Simulation summary

Mg3HfIn4 in I4/mmm was studied in r2SCAN, where its bulk modulus equals 61 GPa.
Y3Au4Al4 in Immm was studied in r2SCAN, where its bulk modulus equals 107 GPa.
tetragonal Be₂GeSiP₄ in I4̄, No. 82 was studied in r2SCAN, where its bulk modulus equals 95 GPa.
hexagonal InZr₄N₃ in P6₃/mmc, No. 194 was studied in r2SCAN, where its bulk modulus equals 184 GPa.
orthorhombic Ba₄Zn₃Ga in Pmm2, No. 25 was studied in r2SCAN, where its bulk modulus equals 24 GPa.
When Sm2Ti2O7 (Fd-3m) is measured, the bulk modulus is 185.4 GPa (pyrochlore, single crystal, single-crystal high-pressure XRD). pyrochlore samarium dititanate was studied in r2SCAN, where its bulk modulus equals 202 GPa.
Within r2SCAN, tetragonal Ru₂PdAl₃ in P4/mmm, No. 123 is found to have a bulk modulus of 200 GPa.
Within r2SCAN, tetragonal LaY₃Co₈P₈ in P4/mmm, No. 123 is found to have a bulk modulus of 143 GPa.
Within r2SCAN, cubic Ba₈Pt₄Sc₃O₁₈ in Pm3̄m, No. 221 is found to have a bulk modulus of 114 GPa.
Within r2SCAN+rVV10, cubic Sr₃CaP₃ in P2₁3, No. 198 is found to have a bulk modulus of 46 GPa.
monoclinic Ba₂Fe₂P₂N in C2/m, No. 12 was studied in r2SCAN, where its bulk modulus equals 59 GPa.
Within r2SCAN, orthorhombic YTaIr in Imma, No. 74 is found to have a bulk modulus of 169 GPa.
monoclinic P₂Se₂O₉ in Cc, No. 9 was studied in r2SCAN, where its bulk modulus equals 62 GPa.
Within r2SCAN, hexagonal Ni₃Pt in P6₃/mmc, No. 194 is found to have a bulk modulus of 206 GPa.
Within r2SCAN+U, monoclinic BaFeP₂O₇ in P2₁/c, No. 14 is found to have a bulk modulus of 65 GPa.
Within r2SCAN, CsCu4Se3 in P4/mmm is found to have a bulk modulus of 43 GPa.